Computed values

Ba2FeTaO6 in P4/mmm, +0.8% biaxial strain in the (001) plane; BLYP (remark: not the ground state); net spin moment 0.43 μB per atom
SnLiSr in P6̄m2; HSE06 hybrid DFT; mean atomic volume 28.5 Å³/atom
Ni₄AuFe₂ in Imm2; PET-OMat-S (machine-learned potential); shear modulus (VRH average) 69.19 GPa; modulus of elasticity (Hill average) 163.5 GPa; ν (Hill average) 0.181; longitudinal wave velocity of the polycrystalline aggregate 4.091 km s⁻¹; transverse acoustic velocity v_T in polycrystalline form 2.552 km s⁻¹; Θ_D (elastic) 364.3 K
wurtzite InAs in P63mc, +2% uniaxial strain along [0001]; r2SCAN meta-GGA; calculated band gap E_g 0.00 eV [experiment: InAs (wurtzite, P63mc): band gap = 0.44 eV (nanostructure, 300 K, polarized photocurrent spectroscopy)]
ZnAgPS₂O₂ in C2; LAK; mean atomic volume 18.4 Å³/atom
C₁₂H₁₆Cl₄N₂O₆Pt in P1̄; EV93; effective mass of electrons 2.51 m_e
W₅Ti₄ in P3̄m1, (101̄0)-plane biaxial strain: +2%; PET-OMAD-S (machine-learned potential); mean atomic volume 15.8 Å³/atom
eriochalcite (H₄CuO₂Cl₂), at a pressure of 2.5 GPa; rev-vdW-DF2; net spin moment 0.11 μB per atom
Pu2C3-type Y₂C₃, -1% strain applied along the [110] axis; r2SCAN meta-GGA; mean atomic volume 14.0 Å³/atom
Ti₄MgCaO₁₀ in Amm2, -1% strain applied along the [001] axis; HSE06 hybrid DFT; calculated smallest valence-to-conduction band gap at the same k-point 4.706 eV; directional harmonic mean hole mass ⟨1/m_h*⟩⁻¹ 2.164 m_e
Cu₂Mg₂Sr in I4/mmm; HISS; mean atomic volume 23.0 Å³/atom
C5H12O4 in I-4, at 4 GPa; DSH; calculated band gap E_g 9.32 eV
VSTe in R-3m; rev-vdW-DF2; formation energy from the elements -0.67 eV per atom
CrCu3 in Pm-3m; LAK (remark: not the ground state); net spin moment 1.09 μB per atom
Pd₂FeTi in I4/mmm; HSEsol; second-order elastic constant C13 140.4 GPa; second-order elastic constant C33 298.1 GPa; second-order elastic constant C44 103.6 GPa; largest atomic spin magnetic moment 3.354 Bohr magnetons; ν (Hill average) 0.311; longitudinal wave velocity of the polycrystalline aggregate 5.573 km s⁻¹
RuCoNiAl3 in P-3m1, P-3m1 order with 0% unlike pairs; SevenNet-l3i5 (machine-learned potential); energy relative to the P3m1 ordering -22.65 meV atom⁻¹
La4SiO8 in C2/m; SevenNet-0 (machine-learned potential) (remark: without LO-TO splitting); highest-frequency Γ mode without LO–TO splitting 936 cm⁻¹
CaZn2O3 in Immm; DFT (PBEsol); directional harmonic mean hole mass ⟨1/m_h*⟩⁻¹ 1.104 m_e; shear modulus (VRH average) 52.58 GPa; modulus of elasticity (Hill average) 139.6 GPa; ν (Hill average) 0.328; longitudinal wave velocity of the polycrystalline aggregate 6.212 km s⁻¹
AlAgMgSe₃ in Cm, Cm-ordered, unlike-pair fraction 71%; HSE06 hybrid DFT; mean atomic volume 25.3 Å³/atom
Ga₅N₂P₂As in Imm2, +2% strain applied along the [010] axis; r2SCAN meta-GGA; directional harmonic mean hole mass ⟨1/m_h*⟩⁻¹ 0.202 m_e; strain energy per atom 3.411 meV atom⁻¹; uniaxial stress (+ tensile, − compressive) 3.283 GPa
AgYTeSe in P2/m; PET-MAD-S 1.6 (machine-learned potential); formation energy from the elements -1.25 eV per atom
TaLaO₄ in I4₁/a; HSE06 hybrid DFT; calculated band gap E_g 6.35 eV
V₂MgB₆ in P6/mmm; PET-OMat-S (machine-learned potential); B_0 214 GPa
RuHf₂Ge in P2₁/m; HSE06 hybrid DFT; formation energy from the elements -0.74 eV per atom